{"formula": "CrVN", "sg": "P-31m", "xc": "r2SCAN", "atomic volume [A^3/atom]": 9.9}
{"formula": "BePb4SSe4", "sg": "I4/m", "xc": "PET-MAD-S 1.6 (machine-learned potential)", "atomic volume [A^3/atom]": 26.3}
{"formula": "C3H5N9", "sg": "P-1", "case": "-1.5% biaxial strain in the (001) plane", "xc": "r2SCAN+D3(BJ)-ATM", "atomic volume [A^3/atom]": 9.5, "experimental value": "unstrained C3H5N9 (P-1): volume = 9.92 Å³/atom (150 K, diffraction)"}
{"formula": "In4Pt6CaSr", "sg": "P6/mmm", "xc": "PET-MAD-S 1.6 (machine-learned potential)", "atomic volume [A^3/atom]": 20.7}
{"formula": "PdSrF6", "sg": "R-3", "xc": "LDA", "atomic volume [A^3/atom]": 13.7}
{"formula": "LuLiS2", "sg": "R-3m", "xc": "r2SCAN", "atomic volume [A^3/atom]": 19.4}
{"formula": "NbMgSr2O6", "sg": "C2/m", "case": "(001) biaxial strain, ε = -3%", "xc": "PBEsol", "atomic volume [A^3/atom]": 12.2}
{"formula": "MoAu", "sg": "Pm-3m", "xc": "EAM (force field)", "atomic volume [A^3/atom]": 16.6}
{"formula": "Pt2Mo3W3", "sg": "P-4m2", "case": "(001) biaxial strain, ε = -2.4%", "xc": "PET-OMat-S (machine-learned potential)", "atomic volume [A^3/atom]": 15.5}
{"formula": "Li2AuSb", "sg": "F-43m", "xc": "SevenNet-l3i5 (machine-learned potential)", "atomic volume [A^3/atom]": 18.2, "experimental value": "volume = 16.71 Å³/atom (diffraction)"}
{"formula": "Al3Fe8", "sg": "R-3m", "case": "spin polarization neglected", "xc": "r2SCAN", "atomic volume [A^3/atom]": 10.9}
{"formula": "In2Sn2Te5", "sg": "P-3m1", "case": "ordering with P-3m1 symmetry, 29% of pairs unlike", "xc": "r2SCAN+rVV10", "atomic volume [A^3/atom]": 31.8}
{"formula": "Fe2Pb2NaN3", "sg": "C2/c", "xc": "PBEsol", "atomic volume [A^3/atom]": 18.1}
{"formula": "C10H6O6", "sg": "C2/c", "case": "at 6 GPa", "xc": "r2SCAN+D3(BJ)", "atomic volume [A^3/atom]": 8.0, "experimental value": "C10H6O6 (C2/c) at ambient pressure: volume = 10.47 Å³/atom (296 K, diffraction)"}
{"formula": "GaAlSSe2", "sg": "P43", "xc": "HSE06", "atomic volume [A^3/atom]": 27.7}
{"formula": "NiCo2Fe9", "sg": "P4/mmm", "xc": "MEAM (force field)", "atomic volume [A^3/atom]": 11.6}